Simulation summary

Q: What does DFT (PBEsol) give for cubic Cr-Ir compound CrIr3 (Pm-3m) (+1.5% biaxial strain in (110), no Poisson relaxation)?
A: The electronic density of states near the Fermi level (within about 0.2 eV) is 0.738 states/eV per atom, the mean carrier speed at the Fermi energy is 5.493 10⁵ m/s, the spin polarization P close to the Fermi level is 41.55 %, the max. atomic spin moment ms is 1.728 μ_B, the strain energy is 15.74 meV/atom and the average in-plane normal stress (+ tensile, − compressive) is 11.96 GPa.

Task: estimate the DFT (PBEsol) result for orthorhombic zinc metatitanate (Cmc2_1).
Answer: minimum optical phonon frequency ω_min at the Γ point (imaginary modes negative) 47.80 1/cm, direction-averaged optical dielectric constant 6.087 and n_avg (long-wavelength limit, mean over directions) 2.467

Task: estimate the Stillinger-Weber (force field) result for monoclinic Cd2Hg3STe4 (Cm) (under uniaxial strain of -2.4% in the [010] direction).
Answer: minimum optical phonon frequency ω_min at the Γ point (imaginary modes negative) 37.28 1/cm

Q: What does DFT-LDA give for tetragonal ZnCdGeSe4 (I-4)?
A: The ΔEf is -0.43 eV atom⁻¹.

Task: estimate the AM05 result for 2H-YCuO2 (P63/mmc) (+1.2% shear strain between [11-20] and [1-100]).
Answer: calculated band-gap energy 2.68 eV
As measured, unstrained YCuO2 (phase not stated) has an optical gap of 3.5 eV.

Q: What does HSE06 hybrid DFT give for trigonal mercury zinc selenide (Hg2ZnSe3) (P3m1) (at 8 gigapascals)?
A: The calculated band-gap energy is 0.59 eV.

Q: What does r2SCAN meta-GGA give for orthorhombic In2Ga4PAs5 (Pmm2) (under uniaxial strain of -1.2% in the [001] direction)?
A: The strain energy is 0.821 meV/atom and the uniaxial stress (tension positive) is -0.894 GPa.

Q: What does HSE12 give for cubic V-W compound V3W5 (Im-3m)?
A: The V/N is 14.7 Å³ per atom.

Q: What does BLYP give for Mg6LaTi (P4/mmm) (remark: not the ground state)?
A: The V/N is 24.2 Å³ per atom.

Task: estimate the DFT (PBEsol) result for cubic Cr-Ga compound Cr3Ga (Fm-3m).
Answer: V/N 12.3 Å³ per atom
As measured, Cr3Ga (Pm-3n) has a volume of 12.58 Å³/atom (diffraction).

Task: estimate the DFT-LDA result for tetragonal strontium gold oxide (SrAuO2) (P4/mmm).
Answer: electronic density of states near the Fermi level (within about 0.2 eV) 0.117 states/eV per atom

Task: estimate the r2SCAN+D3(BJ) result for monoclinic SrZrSi2O7 (C2).
Answer: static dielectric constant ε0 11.3

Q: What does HSEsol give for hexagonal Rb-Ba-Bi compound RbBaBi (P6_3/mmc)?
A: The electron band mass is 0.12 m_e.

Q: What does GAM give for Ba2Zn2AsSbF2 (P4mm)?
A: The V/N is 24.4 Å³ per atom.

Task: estimate the DFT (PBEsol) result for rhombohedral ordered Si0.3Ge0.7 (R3m) ((0001) in-plane biaxial strain of -2%).
Answer: strain energy 10.51 meV/atom and average in-plane normal stress (+ tensile, − compressive) -3.980 GPa

Task: estimate the r2SCAN meta-GGA result for monoclinic potassium tin hydride (KSnH) (P2_1/m).
Answer: hole effective mass (harmonic mean over directions) 0.497 m_e